First-principles data

Formula; Space group; System; expt.; Method; Remark; Result
monoclinic ScGaSi2O7; #5; -; -; SevenNet-l3i5 (machine-learned potential); -; "G_Hill 67.88 GPa; modulus of elasticity (Hill average) 178.0 GPa; highest Γ-point phonon frequency of the simulation cell 1092 1/cm; ν (Hill average) 0.311; isotropic aggregate V_P 8.048 km s⁻¹; transverse sound velocity v_t of the polycrystalline aggregate 4.214 km s⁻¹"
triclinic Au10Zn2Bi; #2; neutral C in an interstitial position (C_i), 26-atom cell; -; DFT (r2SCAN); -; electronic DOS in a window of about ±0.4 eV centered on the Fermi energy 0.302 states/eV per atom
TiFePt2; I4/mmm; -; -; EAM (force field); -; volume per atom 14 Å³ per atom
(0001) hexagonal Co surface; #191; 10.4 Å film; -; DFT (PBEsol); -; magnetic moment 1.7 Bohr magnetons per atom
In2F3; C2/m; (110) surface, 8.2 Å film; -; hybrid DFT (HSE06); -; E_vac − E_VBM 5.7 eV
Zr3AlN; Cmcm; Sc substituting for Zr (15-fold site), 1 in 18; -; vdW-DF-cx; doubtful: it includes the strain energy of another functional's geometry; substitution energy E_sub 0.1 eV
hexagonal Ba3Ca3As2P4; #189; neutral As interstitial (As_i), 36-atom cell, from the pure elements; -; hybrid DFT (HSE06); doubtful: it includes the strain energy of another functional's geometry; defect formation enthalpy ΔH_f 1.4 eV
tetragonal AgBiOSe; #129; neutral Se vacancy (V_Se), 32-atom cell; undoped AgBiOSe (P4/nmm): band gap = 0.96 eV (powder, optical characterization); MN12-SX; -; "calculated widest band gap in the vicinity of the Fermi level 0.898 eV; calculated energy gap between occupied and unoccupied states 0.898 eV"
Ta5Nb2Ni6; -; film, in (10-11) orientation,, about 8 Å thick (on the ordered crystal's own axes); -; DFT (LDA); -; electronic DOS in a window of about ±0.2 eV centered on the Fermi energy 1.101 states/eV per atom
La3ScSn12; P4/mmm; neutral La vacancy (site 1 of 2), 32-atom cell; -; DFT (PBEsol); -; electronic DOS in a window of about ±0.4 eV centered on the Fermi energy 0.543 states/eV per atom
(11-20) trigonal Ir2RhCo3 surface; #156; 5.3 Å film; -; DFT (PBEsol); -; magnetic moment 1.0 Bohr magnetons per atom
Ru5PtAg4Cu4; P-1; -; -; optB88-vdW; doubtful: it includes the strain energy of another functional's geometry; ΔH_f 0.3 eV atom⁻¹
(010) monoclinic Pd3Au4Cu surface; #12; 4.0 Å film; -; PET-MAD-S 1.6 (machine-learned potential); -; surface energy γ 1.4 J/m²
tetragonal CaMgNiGe2; #119; -; -; hybrid DFT (HSE06); -; electronic DOS in a window of about ±0.4 eV centered on the Fermi energy 0.344 states/eV per atom
InAs; -; Ru-on-In substitution (Ru_In), 1 in 16; -; SevenNet-l3i5 (machine-learned potential); -; substitution energy E_sub 1.3 eV
Ru2IrCuAl2; P4/mmm; -; -; PET-MAD-S 1.6 (machine-learned potential); -; softest optical mode frequency at q = 0 (negative if unstable) 98.68 1/cm
Ta2Pd9Te; P4/mmm; -; -; DFT (r2SCAN); -; "lattice parameter a 3.956 Å; unit-cell edge length c 12.22 Å"
monoclinic MoWNi4Si6; #6; -; -; PET-OMat-S (machine-learned potential); -; "transverse sound velocity v_t of the polycrystalline aggregate 3.585 km s⁻¹; Debye temperature from elastic wave velocities 505.4 K"
Ti5NbRu6; Immm; -; -; DFT (r2SCAN); -; electronic DOS in a window of about ±0.4 eV centered on the Fermi energy 0.402 states/eV per atom
(001) α-CsReO4 surface; -; 14.7 Å film; -; DFT (r2SCAN); -; E_vac − E_VBM 7.7 eV
tetragonal In7AsSb6; #119; neutral antisite As on the In sublattice (As_In) (site 2 of 4), 28-atom cell; -; DFT (r2SCAN); -; "average outward displacement of the defect's nearest neighbors -0.024 Å; largest displacement of a host atom 0.026 Å"
(100) orthorhombic TaNi5 surface; #65; 7.2 Å film; -; DFT (r2SCAN); -; "average nearest-neighbor distance 2.425 Å; distance between the top and bottom atomic planes of the slab 5.393 Å; smallest interatomic separation 2.381 Å"
HfNiSi; R-3m; (10-11) surface, 7.0 Å film; -; DFT (PBEsol); -; work function Φ 4.1 eV
monoclinic Ca4Zn3Cu3Al2; #6; -; -; r2SCAN+D4; -; volume per atom 19 Å³ per atom